Simulation summary

CsYbBr3 in Pm-3m by r2SCAN+SOC -> volume 36.0 Å³ per atom
SnHfO4 in Cc by DFT-r2SCAN -> volume 29.2 Å³ per atom
triclinic FeCuCl3Br in P1 by DFT-r2SCAN -> volume 26.3 Å³ per atom
tetragonal ZrTa4C4 in I4/m by PET-MAD-S 1.6 (machine-learned potential) -> volume 12.6 Å³ per atom
alpha-In2Te3 by rVV10 -> volume 37.2 Å³ per atom; vs experiment: volume 35.18 Å³/atom (diffraction)
triclinic C4H5F3O3 in P-1, at 6 GPa by rVV10 -> volume 7.8 Å³ per atom
orthorhombic Hf2FeSi2 in Immm by SevenNet-0 (machine-learned potential) -> volume 15.7 Å³ per atom
tetragonal NiSc5Mg4 in P4/mmm, +1% uniaxial strain along [001] by DFT-PBEsol -> volume 21.4 Å³ per atom